First-principles data

| crystal | space group | case | experiment | method | remark | result |
|---|---|---|---|---|---|---|
| antifluorite dilithium telluride | Fm3̄m, no. 225 | (110) surface, 11.5 Å thick | - | PBE | - | mean distance to the nearest neighbour 2.771 Å; distance between the film's outermost nuclei 9.282 Å; shortest distance between two atoms 2.728 Å |
| MnO₂Zn | P1, no. 1 | neutral vacant Zn site (VZn) (site 1 of 2), 32-atom supercell | - | r²SCAN | - | net spin moment of the cell 1.946 μB; largest spin moment on one atom 3.941 μB |
| Co₂Ni₃PtSi₆ | Pm, no. 6 | neutral vacant Ni site (VNi) (site 2 of 3), 24-atom host supercell, chemical potentials taken from the elemental phases | - | r²SCAN | doubtful: it includes the strain energy of another functional's geometry | formation energy 1.89 eV |
| chalcopyrite CdSiAs2 | I-42d | (110) surface, 6.3 Å film | CdSiAs2 (chalcopyrite, I-42d): electron affinity 3.85 eV | PBE | - | electron affinity 4.61 eV |
| MgZnO2 | P3m1 | Al substituting for Zn (site 1 of 2), 1 in 8 | - | PBE+D3(BJ) | doubtful: it includes the strain energy of another functional's geometry | substitution energy -2.15 eV |
| NaLaS2 | I41/amd | (110) surface, 8.1 Å film | - | PET-OMAD-S (machine-learned potential) | - | surface energy 0.65 J/m2 |
| Al₅Co₄NbTi₂ | Pm, no. 6 | - | - | PBEsol | - | mean distance from Ti to its 12 nearest neighbours 2.669 Å; mean distance from Nb to its 12 nearest neighbours 2.682 Å |
| BeO₂Zn | P3m1, no. 156 | neutral vacant O site (VO) (next to 3 Be and 1 Zn), 36-atom host supercell, chemical potentials taken from the elemental phases | - | PBE | - | formation energy 5.00 eV |
| Sc3YAl2N6 | C2 | - | - | HSE06 | doubtful: it includes the strain energy of another functional's geometry | energy of mixing from ScYN2 and ScAlN2 in the C2 structure 70.64 meV/atom |
| hcp Ru | P63/mmc | neutral Ru vacancy, 36-atom cell, from the pure elements | - | EAM (force field) | - | formation energy 2.18 eV |
| γ-magnesium silver antimonide | - | (110) surface, 6.9 Å thick | - | MACE-MPA-0 (machine-learned potential) | - | surface energy 0.55 J/m2 |
| GeN₈Si₂SnZr₂ | Pm, no. 6 | - | - | PBEsol | doubtful: the cell and its end members may not have kept one structure | energy of mixing from Sn3GeSi2N8 and Zr3GeSi2N8 in the Pm structure 5.301 meV/atom |
| IrO2 | P42/mnm | (100) surface, 11.2 Å film | - | PBEsol | - | mean distance to the nearest neighbour 1.946 Å; distance between the film's outermost nuclei 10.86 Å; shortest distance between two atoms 1.934 Å |
| Al₂As₂GaSb | I4̄m2, no. 119 | (100) surface, 6.3 Å thick | - | RPBE | - | electron affinity 4.62 eV |
| Ge₂SSe | Cm, no. 8 | (010) surface, 5.8 Å thick | bulk Ge2SSe (alloy, Pnma): smallest direct gap 1.38 eV (polarised absorption and photoreflectance) | LDA | - | theoretical smallest direct gap 0.758 eV |
| CdHgSe₄Zn₂ | P4̄2m, no. 111 | - | - | PBE | - | volume 26.8 Å³/atom |
| D023 hafnium trialuminide | - | Mo at the Hf position (MoHf), substituted fraction x = 1/10 | - | LDA | - | density of states within about 0.4 eV of the Fermi level 0.309 states/eV per atom |
| HfSe₆SnZr | P3m1, no. 156 | Br at the Se position (BrSe) (site 1 of 6), substituted fraction x = 1/24 | - | SevenNet-l3i5+D3(BJ) (machine-learned potential) | - | substitution energy -0.85 eV |
| Ge₂HfSi₂Ti | C2, no. 5 | (100) surface, 6.5 Å thick | - | PBE | doubtful: it includes the strain energy of another functional's geometry | surface energy 1.58 J/m2 |
| alpha-quartz GeO2 | P3121 | (0001) surface, 17.1 Å film | - | PBEsol+SOC | - | electron affinity 4.97 eV |
| C₄Si₂TaTi | P3m1, no. 156 | P at the Si position (PSi) (site 1 of 2), with 25% phosphorus | - | PBE | - | lattice constant a 3.180 Å; lattice constant c 11.03 Å; mean distance from the doped site to its 4 nearest neighbours 1.900 Å; change in volume per atom -0.823 % |
| HfN₂Zr | P6̄m2, no. 187 | - | - | PBEsol | - | volume 11.6 Å³/atom |
| Al₃AsSb₂ | P3m1, no. 156 | (112̄0) surface, 4.2 Å thick | - | PBEsol | - | ionization potential 5.32 eV |
| Si (elemental silicon) | C2/m, no. 12 | neutral single vacancy (VSi) (site 4 of 4), 48-atom host supercell, chemical potentials taken from the elemental phases | - | EDIP (force field) | - | formation energy 2.16 eV |
| NaCrS2 | R-3m | under -3% of biaxial strain in the (0001) plane | unstrained NaCrS2 (R-3m): ordered moment 2.48 μB (for Cr, powder neutron diffraction) | WC | - | largest spin moment on one atom 2.983 μB |
| As₅SbSe₂Te₇ | P3m1, no. 156 | - | - | r²SCAN | - | theoretical gap between filled and empty levels 0.068 eV |
| CHf₂N₂Ti | P3m1, no. 156 | neutral vacant Ti site (VTi), 24-atom host supercell, chemical potentials taken from the elemental phases | - | PBE | doubtful: it includes the strain energy of another functional's geometry | formation energy 4.53 eV |
| BiSbSeTe₂ | C2/m, no. 12 | 2D sheet, 2L | - | BLYP+D3(BJ) | - | theoretical smallest direct gap 0.637 eV |
| HgTe₂Zn | R3m, no. 160 | (112̄0) surface, 11.3 Å thick | - | r²SCAN+rVV10 | - | ionization potential 5.23 eV |
| LiNbO3-type lithium metatantalate | - | Pb at the Li position (PbLi), substituted fraction x = 1/8 | - | rSCAN | doubtful: it includes the strain energy of another functional's geometry | substitution energy 5.33 eV |
| NbMo | Cmmm | (100) surface, 12.8 Å film | - | PBEsol | - | density of states within about 0.2 eV of the Fermi level 0.958 states/eV per atom |
| NiCu | C2/m | (110) surface, 9.5 Å film | - | PBEsol | - | density of states within about 0.2 eV of the Fermi level 1.200 states/eV per atom; spin polarisation near the Fermi level -62.19 %; largest spin moment on one atom 0.525 μB |